Calculated properties

Crystal & Symmetry & Case & Functional & Remark & Result & observed \\
\hline
chalcopyrite ZnSiAs$_2$ & - & - & HSEsol & - & V/N 21 Å³ per atom & - \\
Ga$_3$Nd$_3$Ge$_2$O$_{10}$S$_3$ & No. 190 & - & optB86b-vdW & - & cell parameter a 10.069 Å; cell parameter along the c axis 7.354 Å & a = 10.016, c = 7.337 Å (hexagonal, single crystal) \\
Bi$_2$O$_2$Se & No. 139 & - & revPBE+D3 & - & calculated bandgap 0.6 eV & - \\
ZrLa$_2$S$_5$ & No. 62 & - & vdW-DF-cx & - & calculated bandgap 1.1 eV & - \\
layered lithium cobalt dioxide & - & cell and ions relaxed in r2SCAN+U & CAM-B3LYP & - & calculated minimum direct energy gap 7.77 eV & - \\
LuCd$_4$O$_{10}$B$_3$ & No. 8 & - & PBE & - & V/N 12 Å³ per atom & volume 11.77 Å³/atom (293 K, diffraction) \\
TaTlS$_3$ & No. 62 & - & PBE0 & - & cell parameter a 9.447 Å; length of lattice vector b 3.517 Å; cell parameter along the c axis 14.530 Å & a = 9.228, b = 3.503, c = 14.209 Å (diffraction, on the paper's own axes) \\
CuCs$_2$Cl$_4$ & No. 62 & - & r2SCAN & - & longitudinal elastic wave velocity 2.43 km/s; transverse sound velocity 1.16 km/s; Debye temperature 119 K & - \\
Zn$_2$Te$_3$O$_8$ & No. 15 & - & revPBE & it relaxed far from the starting structure & high-frequency dielectric constant 3.70 & - \\
FeAl & Pm-3m & - & MACE-MPA-0 (a learned potential that was trained on PBE), at its own relaxed structure and not DFT's & - & ΔE$_f$ -0.3 eV atom⁻¹ & formation enthalpy -50 kJ/mol (B2) \\
corundum-type Ti$_2$O$_3$ & - & - & RPBE & - & V/N 11 Å³ per atom & volume 10.44 Å³/atom (diffraction) \\
marcasite-type RuP$_2$ & No. 58 & - & AM05 & - & cell parameter a 5.097 Å; length of lattice vector b 5.858 Å; cell parameter along the c axis 2.850 Å & a = 5.117, b = 5.891, c = 2.871 Å (diffraction, on the paper's own axes) \\
C49 ZrSi$_2$ & - & - & PBE & - & V/N 17 Å³ per atom & volume 16.71 Å³/atom (diffraction) \\
γ-CuTi-type AgZr & - & - & r2SCAN-L & - & V/N 20 Å³ per atom & volume 19.85 Å³/atom (diffraction) \\
rock-salt YbSe & Fm-3m & - & B3LYP & - & C33 105 GPa; C44 28.8 GPa; C66 28.8 GPa & - \\
K3Cu3Th2S7 & Cmcm & - & r2SCANh & - & ΔE$_f$ -1.6 eV atom⁻¹ & - \\